First-principles data

At the a thermal average over PBEsol's bands (fitted to HSE06's) level, SiP (silicon phosphide) (space group P42/m) (carriers: holes) shows a hole transport effective mass m*σ from HSE06 bands of 1.018 mₑ.
At the r²SCAN level, Y5Si3B (space group P63/mcm) shows a magnetic moment of 0.00 μB/atom.
At the Boltzmann equation in PET-MAD, on a structure that the potential relaxed and DFT didn't level, cesium indium gallium telluride (Cs2InGaTe4) (space group C2/c) (temperature: 300) shows a κC/(κP + κC) at room temperature (phonon BTE, ML potential) of 42.15 %, a fraction of the scattering of heat-carrying phonons arising from four-phonon (4ph) processes at room temperature in a Boltzmann transport calculation with a machine learning interatomic potential (MLIP) of 16.7 %, a thermal-conductivity-weighted median phonon mean free path at room temperature from the BTE with a machine-learning interatomic potential of 13.8 nm, a κL along a at room temperature (MLIP, BTE) of 0.29 W/mK, a b-axis lattice thermal conductivity at room temperature (machine-learned interatomic potential, phonon BTE) of 0.29 W/mK and a c-axis lattice thermal conductivity at room temperature from the Boltzmann transport equation with a machine-learned potential of 0.17 W/mK.
At the r²SCAN+rVV10 level, CsI2Cl5 (space group P21) shows a mass density of 3.44 g/cm3 and a cohesive energy Ec of 2.14 eV per atom.
According to r²SCAN+U, a (10-10) slab of lithium scandium molybdenum oxide (LiScMo3O8) (space group P63mc) has an ionization potential of 4.86 eV.
According to r²SCAN+rVV10, copper scandium selenide (Cu5Sc3Se7) (space group P3) has an E_form of -1.03 eV per atom.
At the HSE06 level, Cu12Ti4SiO16 (space group I23) shows a theoretical energy band gap of 3.34 eV.
According to HSE06, silver sulfide (Ag2S3) (space group Fdd2) has a minimum direct CB1–CB2 splitting near the CBM (HSE06, up to 5 eV) of 0.01 eV and a larger of the electron and hole density-of-states effective masses (HSE06) of 1.16 mₑ.
At the r²SCAN level, a (912) slab of zinc beryllium sulfide (ZnBeS2) (space group Cm) shows a surface energy of 0.57 J/m².
At the r²SCAN level, Li3Mg2Si5 (space group P4/mmm) shows an intermediate-to-maximum principal plasma frequency ratio of 1, a solar-weighted absorptance of a planar surface of 29 %, a luminous transmittance in daylight (10 nm film) of 22 %, a quasi-static Q_LSPR (−ε1/ε2) at 250 nm of 0.85, an optical reflectivity at a wavelength of 250 nm of 70 % and a reflectivity difference ΔR between polarisations at λ = 250 nm of 20 points.
At the HSE06 level, PbRh2O4 (space group P21/m) shows a theoretical minimum direct energy gap of 2.34 eV.
At the r²SCAN level, NdMoN3 (space group Pna21) (temperature: 300) shows a κph ∥ c (300 K, BTE, r2SCAN) of 5.70 W/mK.
At the r²SCAN level, a CdZn2Ge3As2P4(011) slab (space group Fdd2) shows a surface energy of 0.80 J/m².
According to GGA-PBEsol, a (001) slab of V2H (divanadium hydride) (space group C222) has a surface energy of 2.10 J/m².
At the r²SCAN+U level, GdFeO3-type YTiO3 shows a phonon mean free path at 50% cumulative lattice thermal conductivity at room temperature (BTE, r2SCAN+U) of 30.4 nm and a relative weight of four-phonon processes in the scattering of heat-conducting phonons at room temperature (r2SCAN+U Boltzmann transport) of 5.7 %.
According to HSE06, FeF4 (iron tetrafluoride) (space group I41md) has a magnetic moment of 0.00 μB/atom.
According to G0W0@r²SCAN, with spin-orbit coupling where it matters, averaged at 300 K, over all directions, Pd2HfSe2S4 (space group P-3m1) (start: r²SCAN, carriers: electrons) has an average electron effective mass (G0W0) of 0.86 mₑ.
At the r²SCAN level, LiYF4 (yttrium lithium fluoride) (space group P4/nbm) shows an E_form of -4.04 eV per atom.
At the r²SCAN level, CrN (chromium mononitride) (space group P-6m2) (no spin) shows a theoretical energy band gap of 0.00 eV.
According to r²SCAN+rVV10, luzonite-type InGa3N4 has a volume of 12.3 Å³/atom.
At the r²SCAN level, Ca2Ga3Si3O12F (space group P21/m) shows a magnetic moment of 0.00 μB/atom.
At the r²SCAN+U level, Mo2O3 (space group R-3c) (temperature: 300) (remark: without scattering by spins) shows a largest principal value of the r2SCAN+U BTE lattice thermal conductivity tensor at room temperature of 41.09 W/mK, a r2SCAN+U BTE mean phonon thermal conductivity at room temperature neglecting phonon-isotope scattering of 31.39 W/mK, a BTE-calculated LTC along the a axis at room temperature using r2SCAN+U of 24.42 W/mK, a r2SCAN+U phonon thermal conductivity in the b direction at room temperature from the Boltzmann transport equation of 24.42 W/mK and a c-axis lattice thermal conductivity at room temperature from the Boltzmann transport equation with r2SCAN+U of 41.09 W/mK.
According to r²SCAN+U, LaCrO3 (lanthanum chromium oxide) (space group Pnma) has a bulk modulus K of 185 GPa. As measured, LaCrO3 (Pnma) has a bulk modulus of 188 GPa (high-pressure neutron powder diffraction at room temperature).
According to r²SCAN, indium aluminum oxide (InAlO3) (space group C2/m) has a maximum directional lattice thermal conductivity at room temperature from the Boltzmann transport equation with r2SCAN of 33.30 W/mK.
At the Boltzmann equation in the hybrid HSE06+D3 level, YOBr (yttrium oxybromide) (space group P4/nmm) (temperature: 300) (remark: relaxed again to a c axis 8% shorter than its try's) shows a mean phonon thermal conductivity at room temperature from Boltzmann transport with the HSE06 hybrid functional of 6.08 W/mK, a lowest principal lattice thermal conductivity κ_lat at room temperature with the HSE06 hybrid functional of 1.43 W/mK, a HSE06 anisotropy ratio (max/min) of the lattice thermal conductivity at room temperature of 5.9, a mean phonon Γ/ω (HSE06, 300 K) of 1.6 % and an off-diagonal fraction κOD/κL at room temperature from phonon Boltzmann transport at the HSE06 level of 1.89 %.
At the r²SCAN level, copper magnesium oxide (Cu2MgO4) (space group I41/a) shows a modulus of rigidity of 71 GPa and an E of 183 GPa.
At the r²SCAN, harmonic level, CaRhIr (space group Imma) shows a lowest zone-centre optical mode frequency calculated with r2SCAN (negative if imaginary) of 71 cm-1, a max. phonon frequency at q = 0 (r2SCAN, without NAC) of 244 cm-1, a r2SCAN frequency of the softest cell-doubling mode (imaginary shown as negative) of -37 cm-1, a frequency of the most unstable phonon mode from r2SCAN (negative, or 0 if all modes are stable) of -37 cm-1 and a max. phonon freq. (r2SCAN) of 246 cm-1.
At the r²SCAN level, iron osmium aluminum silicide (Fe2OsAl2Si3) (space group P-1) shows a modulus of rigidity of 129 GPa and an E of 315 GPa.
At the r²SCAN+rVV10 level, hafnium tantalum telluride (HfTa2Te2) (space group I4mm) shows an E_form of -0.46 eV per atom.
According to r²SCAN, CuBSe2 (space group Pna21) has a volume of 16.9 Å³/atom.
At the Boltzmann equation in PET-MAD, on a structure that the potential relaxed and DFT didn't level, In2S3 (indium(III) sulfide) (space group R-3c) (temperature: 300) shows a κC/(κP + κC) at room temperature (phonon BTE, ML potential) of 7.24 %, a fraction of the scattering of heat-carrying phonons arising from four-phonon (4ph) processes at room temperature in a Boltzmann transport calculation with a machine learning interatomic potential (MLIP) of 9.4 %, a thermal-conductivity-weighted median phonon mean free path at room temperature from the BTE with a machine-learning interatomic potential of 35.9 nm, a κL along a at room temperature (MLIP, BTE) of 3.07 W/mK, a b-axis lattice thermal conductivity at room temperature (machine-learned interatomic potential, phonon BTE) of 3.07 W/mK and a c-axis lattice thermal conductivity at room temperature from the Boltzmann transport equation with a machine-learned potential of 4.41 W/mK.
At the r²SCAN level, a (10-14) slab of magnesium lead nitride (Mg2PbN) (space group R-3m) shows a surface energy of 0.68 J/m².